Computed values

[PBEsol] La1 Lu1 O3 (space group P3m1), +1% (0001) biaxial strain: unit-cell edge length a = 3.785 Å, lattice constant c = 5.804 Å, density = 8.344 g/cm3, mean nearest-neighbour distance = 2.273 Å, minimum first-shell distance around La = 2.338 Å, maximum first-shell bond length around lanthanum = 2.603 Å
[HSE06] Li2TaAsO6 (space group P4/m): calculated direct gap Eg,dir = 3.068 eV
[r²SCAN] SrAl2TiO6 (space group R32): average volume per atom = 10.1 Å³/atom
[PBEsol] Hf2 Ni2 Si3 Ta1 (space group Cm), -0.8% (001) biaxial strain: maximum first-shell bond length around tantalum = 3.404 Å, out-of-plane strain normal to (001) = 0.651 %
[rev-vdW-DF2] Cd1 Cl2 (space group R-3m), -1.5% (0001) biaxial strain: average volume per atom = 24.5 Å³/atom; vs experimental value: unstrained Cd1 Cl2 (R-3m): volume = 24.94 Å³/atom (diffraction)
[WC] C15 LaNi2 (space group Fd-3m): density of electronic states g(E) within roughly 0.2 eV on either side of the Fermi level = 0.574 states/eV per atom
[LAK] Au1 Pd1 Sn8 (space group C222): average volume per atom = 27.1 Å³/atom
[LDA] Al1 Cl1 Li1 P1 (space group R3m), using the LiAlPBr cell parameters: density of electronic states g(E) within roughly 0.2 eV on either side of the Fermi level = 0.440 states/eV per atom, average Fermi velocity = 2.239 10⁵ m/s
[PBEsol] Al1 Ga1 P2 Pt10 (space group Pmmm): average volume per atom = 14.8 Å³/atom
[GFN1-xTB (tight binding)] Ti4NbN5 (space group R-3m), +1.6% uniaxial strain along [0001]: average volume per atom = 8.6 Å³/atom
[PBEsol] In3AlAs3Sb (space group R3m): unit-cell edge length a = 4.306 Å, lattice constant c = 42.45 Å, density = 5.246 g/cm3, mean nearest-neighbour distance = 2.620 Å
[SevenNet-0 (machine-learned potential)] Pb2 S1 Se1 (space group P4/mmm): average volume per atom = 28.6 Å³/atom